How well do first-principles methods describe PbB4O7 (Pmn21)?

Volume. Calculations give 9.12 Å³/atom with vdW-DF2, 8.57 Å³/atom with DFT (r2SCAN), 8.76 Å³/atom with LAK, 8.54 Å³/atom with DFT (PBEsol), 8.29 Å³/atom with DFT (LDA), 8.56 Å³/atom with PBE0, 8.7 Å³/atom with optB88-vdW, 8.82 Å³/atom with DFT (PBE), 8.48 Å³/atom with r2SCAN+rVV10, 9.08 Å³/atom with BLYP, 8.83 Å³/atom with rVV10, 8.56 Å³/atom with hybrid DFT (HSE06), 9.02 Å³/atom with revPBE and 8.39 Å³/atom with HSE06+D3. Measurements give 8.58 Å³/atom (293 K, diffraction).

Formation energy. Calculations give -2.48 eV/atom with r2SCAN+rVV10, -2.471 eV/atom with r2SCAN0, -2.374 eV/atom with HSE06+D3, -2.448 eV/atom with optB88-vdW, -2.336 eV/atom with DFT (PBEsol), -2.424 eV/atom with DFT (r2SCAN), -2.601 eV/atom with DFT (LDA), -2.409 eV/atom with B3LYP, -2.47 eV/atom with RPA, on the r2SCAN structure, -2.189 eV/atom with revPBE+D3, -2.239 eV/atom with PET-OMat (a learned potential that was trained on PBE), at its own relaxed structure and not DFT's, -2.325 eV/atom with hybrid DFT (HSE06), -2.42 eV/atom with PET-OMATPES (a learned potential that was trained on r2SCAN), at its own relaxed structure and not DFT's and -2.382 eV/atom with rev-vdW-DF2. Experiment gives -683 kcal/mol, or -2.47 eV/atom (formation enthalpy, polycrystal, 298 K, solution calorimetry).

Density. Calculations give 5.91 g/cm³ with r2SCAN+rVV10, 5.85 g/cm³ with DFT (r2SCAN), 5.86 g/cm³ with hybrid DFT (HSE06) and 5.89 g/cm³ with r2SCANh. In the lab it is 5.85 g/cm³.